Computed values

When ZnCdMgO3 (space group P3m1) (+1% isotropic strain within the (11-20) plane) is calculated with r2SCAN, the harmonic average of the effective mass of holes over crystal directions is 1.109 m_0, the energy relative to the unstrained structure is 1.882 meV per atom and the average in-plane normal stress (+ tensile, − compressive) is 2.911 GPa.
We ran PBEsol on GaB2AsSb2 (space group Imm2) and found that its conduction-band effective mass is 0.30 m_0.
We ran PBE on a two-dimensional (2D) nanosheet of InSe (indium monoselenide) (under an in-plane biaxial strain of -1.5%) and found that its electron affinity (EA) is 4.41 eV.
When Ir3LaGeSi (space group P-6m2) is calculated with PBEsol, the mean atomic volume is 17.0 Å^3/atom.
We ran PBE on ScPb2SbO6 (space group Fm-3m) (remark: doubtful) and found that its harmonic average of the effective mass of holes over crystal directions is 0.869 m_0.
We ran optB88-vdW on MgCrO4 (magnesium chromate) (space group Cmcm) and found that its conduction-band effective mass is 2.73 m_0.
We ran vdW-DF on HgGeS2 (space group P-6m2) (remark: doubtful: it includes the strain energy of another functional's geometry) and found that its formation energy is -0.10 eV atom⁻¹.
As measured, CsPbI3 (Pnma) at ambient pressure has a volume of 44.51 Å³/atom (295 K, diffraction). We ran PBE on CsPbI3 (cesium lead iodide) (space group Pm-3m) (pressurized to 2 GPa) and found that its mean atomic volume is 46.8 Å^3/atom.
When FeAs (iron arsenide) (space group P63/mmc) (keeping the FeSb lattice) is calculated with MACE-MPA-0 (machine-learned potential), the lowest zone-centre optic mode frequency (negative when imaginary) is 53.92 cm⁻¹.
When AlBN2 (space group Cm) (pressurized to 12 GPa) is calculated with LDA, the calculated bandgap energy is 1.88 eV.
When CSi13 (space group R3) is calculated with PBEsol (remark: doubtful), the one-third of the trace of the high-frequency dielectric tensor is 14.04 and the n∞ (orientational average) is 3.747.
When ordered W0.5Mo0.5Te2 (space group P-6m2) (+1.5% isotropic strain within the (0001) plane) is calculated with rev-vdW-DF2, the energy relative to the unstrained structure is 4.977 meV per atom and the average in-plane normal stress (+ tensile, − compressive) is 2.151 GPa.